TiTaSi<sub>2</sub> (space group R-3m, rhombohedral), +1% (0001) biaxial strain; PBE; mean density of states in a window of roughly ±0.2 eV centred on E<sub>F</sub>: 0.624 states/eV per atom; mean carrier speed at the Fermi energy: 3.968 10⁵ m/s; energy relative to the unstrained structure: 1.069 meV atom⁻¹; mean biaxial stress (tension positive): 0.905 GPa
WMo<sub>3</sub>S<sub>8</sub> (space group P-6m2, hexagonal); HSE06@PBE; calculated smallest direct gap: 2.148 eV
WMoS<sub>2</sub>Se<sub>2</sub> (space group P-6m2, hexagonal), -1.5% (0001) biaxial strain; PBE+D3(BJ); calculated bandgap energy: 0.78 eV; vs measured: WMoS2Se2 (alloy, P63/mmc): optical gap = 1.74 eV (nanostructure, UV-Vis absorbance)
BiScO<sub>3</sub> (space group P3m1, trigonal), lattice fixed to that of LuScO<sub>3</sub>; PET-OMat-S (machine-learned potential); C<sub>44</sub>: 111.1 GPa
Ta<sub>2</sub>MoCo<sub>9</sub> (space group R-3m, rhombohedral), -0.8% axial strain in the [0001] direction; r2SCAN; mean density of states in a window of roughly ±0.4 eV centred on E<sub>F</sub>: 0.821 states/eV per atom
cubic double perovskite Sr<sub>2</sub>AlSbO<sub>6</sub>, under 20 GPa; PBE; a: 7.602 angstrom; crystallographic density D<sub>x</sub>: 6.349 g/cm³; average nearest-neighbor distance ⟨d<sub>NN</sub>⟩: 2.032 angstrom; smallest first-neighbour distance of antimony: 1.944 angstrom; largest Sb–ligand distance in the first coordination shell: 1.944 angstrom; volume change: -9.791 %
dolomite-type MgB<sub>2</sub>SnO<sub>6</sub>; LDA (remark: doubtful); directionally averaged hole effective mass (harmonic mean): 2.339 m0
Cd4MnS5 (space group R3m); LDA; V/N: 23.2 Å³ per atom
Au<sub>2</sub>ClBr (space group P3m1, trigonal); SevenNet-l3i5 (machine-learned potential) (remark: doubtful: it relaxed to a cell whose proportions differ from the given one's by over 8%; without LO-TO splitting); highest Γ-point phonon frequency: 234 1/cm
paraelectric LiTaO<sub>3</sub>, uniaxial strain ∥ [1-100]: -2.25%, transverse dimensions constant; PBEsol; calculated bandgap energy: 3.31 eV; vs measured: unstrained LiTaO3 (R3c): band gap = 4.7 eV
Cd<sub>3</sub>HgZn<sub>2</sub>Te<sub>6</sub> (space group P3m1, trigonal), under 6 GPa; HSE06@PBE; calculated bandgap energy: 1.35 eV
YbMg<sub>2</sub>Sb<sub>2</sub> (space group P-3m1, trigonal), +1.5% (0001) biaxial strain, out-of-plane dimension fixed; PBEsol (remark: without LO-TO splitting); highest Γ-point phonon frequency: 230 1/cm
Mn<sub>3</sub>IrN (space group P-4m2, tetragonal); PBE; V/N: 11.5 Å³ per atom; vs measured: Mn3IrN (Pm-3m): volume = 11.98 Å³/atom (diffraction)
HfZrS2Se2, sheet, +1% biaxial strain in its plane; PBEsol; calculated bandgap energy: 0.66 eV
NaNbO3 (space group R3c); PBEsol; a: 5.489 angstrom; c-axis length: 13.72 angstrom; crystallographic density D<sub>x</sub>: 4.563 g/cm³; average nearest-neighbor distance ⟨d<sub>NN</sub>⟩: 1.995 angstrom; vs measured: a = 5.486, c = 13.73 Å (84 K, diffraction); NaNbO3 (natroniobite): density = 4.4 g/cm³ (natural mineral)
CoAgAs<sub>4</sub> (space group P2<sub>1</sub>/c, monoclinic); SCAN; mean density of states in a window of roughly ±0.4 eV centred on E<sub>F</sub>: 0.412 states/eV per atom